Calculated properties

Q: What does r2SCAN+rVV10 give for Cd2 Sn1 Tb1 (P4/mmm) (remark: 4f levels left out)?
A: The calculated bandgap energy is 0.00 eV.

Experimentally, TiO2 (I41/amd) has a band gap of 3.2 eV (anatase).
Q: What does evGW0 give for anatase TiO$_2$ (I4$_1$/amd)?
A: The calculated bandgap energy is 4.09 eV.

Task: estimate the HSE06 result for MgHg4Te5 (P3m1).
Answer: calculated bandgap energy 0.29 eV

Q: What does HSE06 give for Ho3 N1 Zn1 (Pnma) (remark: 4f levels left out)?
A: The calculated bandgap energy is 0.00 eV.

Experiment gives Ba3 Lu4 O9 (R3) a band gap of 5.64 eV (powder, diffuse reflectance).
Q: What does HSE06 give for Ba3 Lu4 O9 (R3)?
A: The calculated bandgap energy is 5.07 eV.

Q: What does HSE06 give for BaYCuSe3 (Cmcm)?
A: The calculated bandgap energy is 1.81 eV.

Q: What does DD-r2SCANH with spin-orbit coupling give for CuInMo2O8 (C2/c)?
A: The calculated bandgap energy is 1.04 eV.

As measured, S3 Ti1 (P21/m) has a band gap of 1.3 eV.
Q: What does HSE06 give for S3 Ti1 (P2$_1$/m)?
A: The calculated bandgap energy is 1.09 eV.

Q: What does r2SCAN+rVV10 give for As2 Sb1 Sc5 (Pnma)?
A: The calculated bandgap energy is 0.00 eV.

Task: estimate the HSE06 result for Hf7 Ir1 O56 P16 (P1).
Answer: calculated bandgap energy 1.90 eV

Q: What does HSE06 give for Hg1 Mo1 O4 (C2/c)?
A: The calculated bandgap energy is 3.57 eV.

Q: What does r2SCAN+rVV10 give for Sc7Ag2Te2 (Imm2)?
A: The calculated bandgap energy is 0.00 eV.